Crystal	Space group	System	Theory	Remark	Volume [Å^3/atom]	measured
triclinic GaNbO$_4$	P-1	-	r²SCAN	-	12.5	GaNbO4 (C2): volume = 12.59 Å³/atom (diffraction)
monoclinic ScW$_5$	C2/m	-	GGA-PBEsol	-	16.1	-
tetragonal YTeSe$_2$O	P4/nmm	-	GGA-PBEsol	-	21.6	-
orthorhombic Ca$_2$PtAu	Amm2	[100] axis strained uniaxially by +1.2%	r²SCAN+SOC	-	23.9	-
orthorhombic W$_5$Ge	Cmmm	-	GGA-PBEsol	-	15.4	-
AgInTeSe	Pc	P1 order with 50% unlike pairs	GGA-PBEsol	-	30.1	-
rhombohedral Ca$_2$Ni$_3$As	R-3m	-	r²SCAN	-	15.9	-
tetragonal La$_2$CuIrAs$_2$O$_2$	P-4m2	biaxially strained by -3% in the (001) plane	r²SCAN	-	17.9	-
YNbO4	P-4m2	-	PET-OMat-S (machine-learned potential)	-	11.8	YNbO4 (C2/c): volume = 12.22 Å³/atom (diffraction)
orthorhombic UFeSe$_3$	Cmcm	-	LDA	doubtful	17.8	-
rhombohedral WNb$_2$Mo$_4$	R3m	-	HSE	-	16.6	-
monoclinic Ni$_2$AgCu$_5$	C2/m	biaxially strained by +2% in the (010) plane	GGA-PBEsol	-	12.0	-